Simulation summary

With PBEsol, we obtain for ZnHgMgSe<sub>3</sub> (Imm2) a V/N of 25.7 Å³/atom.
With r²SCANh, we obtain for strontium oxide (SrO) (Pm-3m) (at 20 GPa) a V/N of 13.0 Å³/atom. In the lab, SrO (Fm-3m) at ambient pressure shows a volume of 14.99 Å³/atom (diffraction).
Calculations on SrB<sub>2</sub>PbO<sub>6</sub> (R-3) with PBEsol yield a V/N of 12.6 Å³/atom.
With PBEsol, we obtain for Rh<sub>2</sub>CoFe<sub>5</sub> (I4/mmm) a V/N of 12.1 Å³/atom.
With r2SCAN, we obtain for Tl5Br4I (C2/m) a V/N of 38.4 Å³/atom.
With PBEsol, we obtain for Mo<sub>2</sub>ZnMgN<sub>4</sub> (P-3m1) (-1.2% uniaxial strain along [0001]) a V/N of 9.7 Å³/atom.
Calculations on TiSHI (R3m) with HSE06+D3 yield a V/N of 17.1 Å³/atom.
With PBEsol, we obtain for CoRh<sub>4</sub>Ti<sub>5</sub> (P4/mmm) a V/N of 14.0 Å³/atom.
With PBEsol, we obtain for BaSrCrNbO6 (F-43m) (no spin) a V/N of 12.1 Å³/atom.
With PBEsol, we obtain for Ni<sub>4</sub>ZrHf (F-43m) a V/N of 13.4 Å³/atom.
Calculations on B2Sb4N3P3 (P3m1) with rVV10 yield a V/N of 18.2 Å³/atom.
Calculations on InPd<sub>5</sub>Zr<sub>4</sub> (P4/mmm) with MACE-MPA-0 (machine-learned potential) yield a V/N of 18.9 Å³/atom.
Calculations on MnLi<sub>2</sub>SiSe<sub>4</sub> (I-4) with PBEsol yield a V/N of 23.0 Å³/atom.
With SevenNet-l3i5 (machine-learned potential), we obtain for CdSnO3 (R3c) (R3 order with 100% unlike pairs) a V/N of 13.0 Å³/atom.
With PBEsol, we obtain for TiNi3SiGe (P-6m2) (at 2 GPa) a V/N of 12.1 Å³/atom.
Calculations on Ni<sub>3</sub>Pt<sub>5</sub> (Cmmm) with PBEsol yield a V/N of 13.4 Å³/atom.